{"formula": "CoNiSn", "sg": "F-43m", "xc": "PET-OMat-S (machine-learned potential)", "remark": "not the ground state", "longitudinal sound velocity vl (polycrystalline) [km s⁻¹]": 4.298, "isotropic aggregate VS [km s⁻¹]": 1.733, "θD from elastic constants [K]": 231.9}
{"formula": "MgLaNi2Sb2", "sg": "P-3m1", "xc": "MS0", "E_f [eV per atom]": -0.68}
{"formula": "CsGaTe2", "sg": "Ama2", "case": "+1.5% shear strain between [100] and [001]", "xc": "optB88-vdW", "electron band mass [m_0]": 0.73}
{"formula": "BaPtBiO6", "sg": "P-31c", "xc": "SevenNet-l3i5 (machine-learned potential)", "mean atomic volume [Å³/atom]": 17.1}
{"formula": "CrMn2Cl6", "sg": "C2/m", "xc": "LDA", "magnetic moment [μB/atom]": 1.55}
{"formula": "Zr5Cu3", "sg": "P4/mmm", "xc": "LDA", "density of states within about 0.2 eV of the Fermi energy [states/eV per atom]": 0.809}
{"formula": "ZrRuAs", "sg": "P31m", "case": "on the lattice of ZrRuP", "xc": "r²SCAN", "density of states within about 0.2 eV of the Fermi energy [states/eV per atom]": 0.594}
{"formula": "CaLaAg", "sg": "I4mm", "xc": "SevenNet-l3i5 (machine-learned potential)", "B0 [GPa]": 31}
{"formula": "HNiOF", "sg": "R3m", "case": "tetrahedral spin order", "xc": "PBEsol", "average nearest-neighbor distance [Å]": 1.392}
{"formula": "CaSi2", "sg": "I41/amd", "xc": "HISS", "theoretical bandgap [eV]": 0.00, "experiment": "band gap = 0 eV (α-ThSi2 type, a metal, no gap)"}
{"formula": "Be4CdS5", "sg": "P3m1", "xc": "SevenNet-0 (machine-learned potential)", "minimum optical phonon frequency ω_min at the Γ point (imaginary modes negative) [cm^-1]": 27.31}
{"formula": "Ir10CuPd", "sg": "P-6m2", "xc": "PBEsol", "mean atomic volume [Å³/atom]": 14.0}
{"formula": "PuSe", "sg": "Pm-3m", "xc": "MS0", "mean atomic volume [Å³/atom]": 22.1, "experiment": "PuSe (Fm-3m): volume = 24.05 Å³/atom (diffraction)"}
{"formula": "delta-AuSn", "sg": "P63/mmc", "case": "under biaxial strain of +1% in the (0001) plane", "xc": "HSEsol", "theoretical bandgap [eV]": 0.00, "experiment": "unstrained AuSn (B8_1, P63/mmc): band gap = 0 eV (a metal, no gap)"}
{"formula": "FeCuC5N6O", "sg": "I4mm", "xc": "HSE06", "mean atomic volume [Å³/atom]": 19.9}
{"formula": "TaPd7", "sg": "I4/mmm", "xc": "PBEsol", "mean atomic volume [Å³/atom]": 14.8}